First-principles data

Task: estimate the PET-MAD-S 1.6+D3(BJ) (machine-learned potential) result for trigonal Hg5CdS4Te2 (P3m1, #156) (uniaxial ε_[11-20] = +3%, ε⊥ = 0) (remark: without LO-TO splitting).
Answer: top zone-centre optical mode 270 1/cm

Task: estimate the r²SCAN result for monoclinic Sn5SiO12 (Cm, #8).
Answer: ρ 4.707 g/cm^3, mean nearest-neighbor separation 1.861 angstrom, unit cell dimension a 13.57 angstrom, b-axis length 10.87 angstrom, lattice parameter c 4.065 angstrom and cell angle beta (conventional cell) 106.7 deg

Q: What does OFR2 give for cubic WVNbTi (F-43m, #216) (P = 6 GPa)?
A: The average volume per atom is 15.2 Å³ per atom.

Task: estimate the PET-OMat-S (machine-learned potential) result for monoclinic TeO2 (C2, #5) (P = 3 GPa).
Answer: average volume per atom 14.8 Å³ per atom
In the lab, TeO2 (P41212) at ambient pressure shows a volume of 14.66 Å³/atom (diffraction).

Q: What does AM05 give for trigonal RhLiNa2H6 (P-3m1, #164) (+1.6% (0001) biaxial strain)?
A: The average volume per atom is 12.2 Å³ per atom.

Task: estimate the HSE06 result for cubic AuNaK2F6 (Fm-3m, #225) (remark: doubtful: a missing or small moment may come from starting with too little spin, or none).
Answer: calculated Eg 0.00 eV

Q: What does r²SCAN give for rhombohedral In7P6Sb (R3m, #160) (remark: without LO-TO splitting)?
A: The top zone-centre optical mode is 329 1/cm.

Task: estimate the r²SCAN result for orthorhombic Ba2SiS4 (Ama2, #40) (at the lattice parameters of Sr2SiS4) (remark: without LO-TO splitting).
Answer: top zone-centre optical mode 544 1/cm

Task: estimate the WC result for monoclinic Cd3ZnMg2Se3Te3 (Cm, #8) (remark: doubtful: it includes the strain energy of another functional's geometry).
Answer: MgCdSeTe–ZnCdSeTe mixing energy (R3m endmembers as reference) -0.089 meV per atom

Q: What does r²SCAN give for MgAuZn2Se4 (I-42m)?
A: The unit cell dimension a is 5.630 angstrom, the lattice parameter c is 12.23 angstrom, the ρ is 5.720 g/cm^3, the mean nearest-neighbor separation is 2.479 angstrom, the shortest Zn nearest-neighbour distance is 2.447 angstrom and the maximum first-shell bond length around zinc is 2.447 angstrom.

Task: estimate the rMS-RPBEl result for trigonal MgGeN2 (P3m1, #156) (remark: doubtful: the gap is so narrow that the bands may be inverted).
Answer: effective mass of electrons 0.11 m0

Q: What does PBEsol give for CsIrTe2 (R-3m)?
A: The E_form is -0.50 eV atom⁻¹.